DFT results

Q: What does HSE06 hybrid DFT give for orthorhombic Sr₂SiO₄ (space group Fddd)?
A: The calculated widest gap in the density of states around EF is 5.672 eV and the calculated HOMO-LUMO energy gap ΔEHL is 5.672 eV.

Q: What does HSE12s give for a neutral native silicon interstitial in monoclinic Zn₂Si₃O₈ (space group C2/m) (26-atom cell)?
A: The calculated widest gap in the density of states around EF is 2.242 eV and the calculated HOMO-LUMO energy gap ΔEHL is 1.566 eV.

Q: What does HSE06 hybrid DFT give for monoclinic LiSb₃O₈ (space group P2₁/c)?
A: The calculated widest gap in the density of states around EF is 2.979 eV and the calculated HOMO-LUMO energy gap ΔEHL is 2.979 eV.

Task: estimate the r2SCAN0 result for hexagonal GaTe (space group P63/mmc).
Answer: calculated widest gap in the density of states around EF 1.692 eV and calculated HOMO-LUMO energy gap ΔEHL 1.692 eV
In the lab, GaTe (P63/mmc) shows a smallest direct gap of 1.45 eV (film, optical transmission).

Q: What does rVV10 give for Br substituting for Se in MoSSe (space group Pnnm) (1 in 8)?
A: The calculated widest gap in the density of states around EF is 0.493 eV and the calculated HOMO-LUMO energy gap ΔEHL is 0.000 eV.
When MoSSe (P3m1) is measured, the band gap is 1.96 eV (film, 1 layer, 13 K, scanning tunnelling spectroscopy).

Task: estimate the vdW-DF-cx result for trigonal PtHf₂S₆ (space group P3̄m1).
Answer: calculated widest gap in the density of states around EF 0.741 eV and calculated HOMO-LUMO energy gap ΔEHL 0.741 eV

Task: estimate the PBE0 result for substitutional tantalum on the vanadium site in monoclinic VNbO₅ (space group P2₁/m) (25% Ta).
Answer: calculated widest gap in the density of states around EF 4.120 eV and calculated HOMO-LUMO energy gap ΔEHL 4.120 eV

Task: estimate the DFT (PBEsol) result for substitutional indium on the aluminum site (site 3 of 6) in monoclinic Al₄As₃Sb (space group Cm) (1 in 24).
Answer: calculated widest gap in the density of states around EF 0.975 eV and calculated HOMO-LUMO energy gap ΔEHL 0.975 eV